formula & space group & method & result & lab value \\
\hline
CuGa2AsTe2 & I-4m2 & HSE06 & calculated E_gap 0.94 eV & - \\
ScRh2Cu & P4/mmm & r2SCAN & DOS at E_F 1.00 per eV per atom & - \\
CoPt3 & P-6m2 & r2SCAN & real part ε_1 of the complex permittivity for 633 nm light -14; ε″(633 nm) 22 & - \\
Ce2CuSbS5 & Ima2 & r2SCAN & V/N 21.2 Å³/atom & volume = 21.00 Å³/atom (200 K, diffraction) \\
Y3Cu2Si3 & Cmcm & r2SCAN & calculated E_gap 0.00 eV & - \\
Pb7SnTe8 & Fm-3m & r2SCAN+rVV10 & mean Bader charge on lead atoms 0.76 e; mean Bader charge on tin atoms 0.74 e; mean Bader charge on tellurium atoms -0.76 e & - \\
CsLuCoSe3 & Cmcm & r2SCAN+rVV10 & mean Cs Bader volume 36.8 Å³; mean Lu Bader volume 14.2 Å³; mean Co Bader volume 13.7 Å³; mean Se Bader volume 35.0 Å³ & - \\
PtH2Br4 & P-1 & r2SCAN+rVV10 shifted to the HSE06 gap & refractive index at 589 nm for light polarized at 5° to a 2.02; 589 nm index of refraction with vibration direction nearly normal to (001) 2.13; real part of the refractive index at 589 nm with the electric field 6° off the b axis 2.35 & - \\
CaNiIn4 & Pmma & r2SCAN & principal component of the electric field gradient at the calcium site 1.71 ×10²¹ V/m²; quadrupole asymmetry parameter for calcium 0.85; size of the Ca NMR quadrupolar coupling C_Q 1.69 MHz; highest-frequency Ca NQR line 0.334 MHz; principal component of the electric field gradient at the nickel site -1.28 ×10²¹ V/m²; quadrupole asymmetry parameter for nickel 0.87 & - \\
Sc8RhCu2 & C2/m & r2SCAN & closest Sc–Cu contact distance 2.55 Å; closest Sc–Rh contact distance 2.71 Å & - \\
YAg2Zn5 & Immm & r2SCAN & CIELAB lightness L* 85; CIELAB a* -1; CIELAB b* 10; CIELAB chroma C* 10 & - \\
BaSr5O6 & C2/m & GW (G0W0 from r2SCAN) & calculated E_gap 5.22 eV & - \\
Zn2CoF6 & C2/c & r2SCAN+U & closest Zn–F contact distance 1.95 Å; closest Co–F contact distance 1.97 Å & - \\
Sb2AsTe & R-3m & r2SCAN+rVV10 & As 4p PDOS per atom integrated over occupied states 3.5; arsenic 4p band centre (filled states only, Fermi level at zero) -3.69 eV; Te 5s PDOS per atom integrated over occupied states 1.9; tellurium 5s band centre (filled states only, Fermi level at zero) -11.84 eV; Te 5p PDOS per atom integrated over occupied states 4.1; tellurium 5p band centre (filled states only, Fermi level at zero) -3.57 eV & - \\
CaYbI4 & C2/m & r2SCAN+rVV10 & V/N 39.6 Å³/atom & - \\
NdPdScTe3 & P21/m & r2SCAN+rVV10 & interband contribution to ε_2 at 0.5 eV 3.3; interband contribution to ε_2 at 0.75 eV 3.8; interband contribution to ε_2 at 1 eV 4.8; interband contribution to ε_2 at 1.25 eV 5.5; interband contribution to ε_2 at 1.5 eV 7.3; interband contribution to ε_2 at 2 eV 15 & - \\